Simulation summary

monoclinic Sc4TiVNi6 (space group C2/m), at 15 GPa by GGA-PBEsol → volume 13.1 Å³/atom
rhombohedral MnAuF6 (space group R-3) by LDA → volume 11.5 Å³/atom
cubic Pd3Si (space group Pm-3m) by MACE-MPA-0 (machine-learned potential) → volume 14.6 Å³/atom
tetragonal BaO2 (space group I4/mmm), -0.75% uniaxial strain along [110] by GGA-PBEsol → volume 16.0 Å³/atom; vs experimental value: unstrained BaO2 (I4/mmm): volume = 16.52 Å³/atom (diffraction)
monoclinic ordered Zr0.5Ti1.5ZnN (space group Pm) by optPBE-vdW → volume 14.1 Å³/atom
TiHfC2 (space group R-3m) by HSE06 → volume 11.3 Å³/atom
tetragonal ordered AlAs0.5Sb0.5 (space group I-42d) by r²SCAN → volume 26.0 Å³/atom
tetragonal Ag2CdGeO4 (space group I-4) by PET-MAD-S 1.6 (machine-learned potential) → volume 15.0 Å³/atom
orthorhombic YGe3 (space group Cmcm), +0.8% biaxial strain parallel to (010) by GGA-PBEsol → volume 20.2 Å³/atom
Cs2Au6Se3S (space group Cm) by GGA-PBEsol → volume 29.4 Å³/atom
trigonal Ti2TaS5Se (space group P3m1), at 3 GPa by HSE06+D3(BJ) → volume 17.3 Å³/atom
Ge7Si3 (space group R3m), +2.4% biaxial strain in the (11-20) plane by GFN1-xTB (tight binding) → volume 24.4 Å³/atom
BeOsSi (space group I4mm) by PET-OMat-S (machine-learned potential) → volume 11.5 Å³/atom
rhombohedral MgLa2GeO6 (space group R-3) by r²SCAN → volume 11.7 Å³/atom
tetragonal NbMnRu2 (space group P4/mmm) by r²SCAN → volume 14.7 Å³/atom
Y2InC (space group R-3m) by GGA-PBEsol → volume 22.1 Å³/atom